Formula & Space group & System & Method & Remark & Result & measured \\
\hline
MoPt$_3$ & Pm$\bar{3}$m & under biaxial strain of +1.5% in the (001) plane & PBEsol & doubtful & mean Fermi velocity 3.009 10⁵ m/s & - \\
SbCuTe$_2$ & P2$_1$/m & using the NbCuTe$_2$ cell parameters & r2SCAN & - & density of states within about 0.2 eV of the Fermi level 0.260 states/eV per atom & - \\
epsilon-TaN & P$\bar{6}$2m & - & r2SCAN & - & volume 11.4 Å³ per atom & volume 11.34 Å³/atom (diffraction) \\
Cd$_2$GeSe$_4$ & I$\bar{4}$2m & - & PBEsol & - & volume 27.5 Å³ per atom & - \\
TiVS$_3$Se & Pm & - & LDA & - & density of states within about 0.2 eV of the Fermi level 0.674 states/eV per atom; spin polarisation near the Fermi level 23.23 %; largest spin moment on one atom 0.415 μB & - \\
La$_4$SnSbTe$_2$ & P2/m & - & PBEsol & - & volume 33.4 Å³ per atom & - \\
LuScSi & I4/mmm & under biaxial strain of -1% in the (001) plane & PBEsol & - & density of states within about 0.2 eV of the Fermi level 1.239 states/eV per atom; energy relative to the unstrained cell 2.395 meV/atom; mean in-plane stress, positive in tension -1.613 GPa & - \\
Ga$_4$AlN$_3$As$_2$ & Cm & - & PBEsol & - & density of states within about 0.2 eV of the Fermi level 0.049 states/eV per atom & - \\